Computed values

crystal; symmetry; system; method; remark; result; experiment
orthorhombic Ca₂Ag₂Al; Immm; -; BEEF-vdW; -; atomic volume 25.1 Å³ per atom; -
monoclinic ordered PbS₀.₅Se₀.₅; C2/m; biaxial ε∥ = -2%, (001) plane; r²SCAN; -; atomic volume 27.3 Å³ per atom; -
tetragonal NbPd; P4/nmm; -; SCAN; -; "density of states within about 0.2 eV of the Fermi energy 0.714 states/eV per atom; average electron speed at the Fermi level 3.966 10⁵ m/s"; -
cubic MgZr₃N; Pm3̄m; -; vdW-DF; -; calculated band gap 0.00 eV; -
trigonal Zn₃LaAl₈; P3m1; -; r2SCAN-L; doubtful: it includes the strain energy of another functional's geometry; E_f 0.02 eV atom⁻¹; -
NaSbW2O8; I-4; -; r²SCAN; -; average electron effective mass 1.09 mₑ; -
monoclinic ordered RbKAgAs₀.₅P₀.₅; Pm; -; N12; -; average electron effective mass 0.34 mₑ; -
orthorhombic Ba₃MgO₄; Cmmm; -; MACE-MPA-0 (machine-learned potential); -; B0 56 GPa; -
monoclinic Ag₂AuCu₂; Cm; -; EAM (force field); doubtful: it relaxed to a cell whose proportions differ from the given one's by over 8%; B0 133 GPa; -
tetragonal Bi₂OS₂; P4/nmm; -; vdW-DF-C09; without LO-TO splitting; maximum zone-center phonon frequency (no LO-TO splitting) 464 1/cm; -
tetragonal CaTi₂Au₃; P4/mmm; -; MS1; -; magnetic moment 0.33 μB per atom; -
cubic Rh₂As; Fm3̄m; -; r²SCAN; -; "C44 56.31 GPa; Hill-averaged Poisson ratio 0.333; longitudinal wave speed cL in a polycrystal 5.589 km s⁻¹; transverse elastic wave velocity in the polycrystal 2.799 km s⁻¹; ΘD (elastic) 375.6 K"; -
4H-zinc sulphide; P6₃mc; at p = 2.5 GPa; r²SCAN; -; "lattice parameter along the a axis 3.770 Å; lattice parameter c 12.34 Å; density 4.260 g/cm³; mean nearest-neighbor separation 2.310 Å; shortest bond length from S to its first coordination sphere 2.309 Å; maximum distance from S to its first-shell neighbors 2.314 Å"; "ZnS (4H, P63mc) at ambient pressure: a = 3.814, c = 12.46 Å; ZnS (wurtzite, P63mc) at ambient pressure: density = 4.1 g/cm³ (300 K)"
rhombohedral ordered AlAs₀.₅Sb₀.₅; R3m; -; SG4; -; hole conductivity effective mass (directional harmonic mean) 0.191 mₑ; -
tetragonal FePd (iron palladium); I4₁/amd; biaxial ε∥ = +0.5%, (001) plane; OFR2; -; "density of states within about 0.2 eV of the Fermi energy 0.927 states/eV per atom; average electron speed at the Fermi level 3.077 10⁵ m/s; spin polarisation in the vicinity of the Fermi level -71.30 %; maximum atom-resolved spin moment 2.992 μB; strain energy 0.345 meV atom⁻¹; average in-plane stress (σxx + σyy)/2 (tensile > 0) 1.109 GPa"; unstrained FePd (CuAuI type, P4/mmm): ordered moment = 2.85 μB (for Fe)
triclinic AgInSnTe₃Se; P1; -; PBEsol; -; calculated min. direct gap 0.417 eV; -
PbHg2ZnTe4; Pmm2; -; optB88-vdW; -; E_f -0.19 eV atom⁻¹; -
orthorhombic HgZn₂TeSe₂; Imm2; -; GW (G₀W₀@r2SCAN); -; calculated band gap 0.88 eV; -
orthorhombic VIr; Cmcm; -; OFR2; -; atomic volume 13.6 Å³ per atom; VIr (P4/mmm): volume = 14.00 Å³/atom (diffraction)
Ta4Au; Fmmm; -3% biaxial strain in the (010) plane; v2-sregTM; -; calculated band gap 0.00 eV; -
tetragonal CaAgAl₆; P4/mmm; -; PET-OMat-S (machine-learned potential); -; B0 63 GPa; -
orthorhombic ordered RbVBr₂.₅Cl₀.₅; Amm2; -; PBEsol; not the ground state; softest optical mode frequency at q = 0 (negative if unstable) 18.17 1/cm; -
rhombohedral ordered In₀.₂₅Ga₀.₇₅P₀.₂₅As₀.₇₅; R3m; ε_[11̄00] = +3%, uniaxial; r²SCAN; -; "strain energy 7.051 meV atom⁻¹; uniaxial normal stress (compression negative) 3.196 GPa"; -
AgCuSc2Se4; I-42m; +1.5% uniaxial strain along [001], other dimensions held; r²SCAN; without LO-TO splitting; maximum zone-center phonon frequency (no LO-TO splitting) 269 1/cm; -
tetragonal Nb₂Pt; I4/mcm; -; HSE06; -; atomic volume 17.5 Å³ per atom; -
orthorhombic Sc₂TiN₃; Immm; -; r²SCAN; -; E_f -2.11 eV atom⁻¹; -
cubic ScZrRuPt; F4̄3m; biaxial ε∥ = -1%, (001) plane; HSE06; -; softest optical mode frequency at q = 0 (negative if unstable) 106.4 1/cm; -
trigonal ordered In₀.₅Al₀.₅As₀.₂₅P₀.₇₅; P3m1; -; PBEsol; -; E_f -0.34 eV atom⁻¹; -
monoclinic WTlOI₂Br₂; C2/m; -; HSE06; doubtful: it includes the strain energy of another functional's geometry; ΔH_mix relative to WTlOBr₄ (C2/m) and WTlOI₄ (C2/m) 0.455 meV atom⁻¹; -
rhombohedral Ti₂NiAl₃; R3̄m; -; PBEsol; -; "C33 271.4 GPa; C44 92.79 GPa; Hill-averaged Poisson ratio 0.215; longitudinal wave speed cL in a polycrystal 7.705 km s⁻¹; transverse elastic wave velocity in the polycrystal 4.643 km s⁻¹; ΘD (elastic) 626.1 K"; -
ζ′-Au₅Sn; -; at p = 15 GPa; PET-OMAD-S (machine-learned potential); without LO-TO splitting; maximum zone-center phonon frequency (no LO-TO splitting) 171 1/cm; -
Li2Ga2Se3Te; C2; -; PBEsol; -; B0 36 GPa; -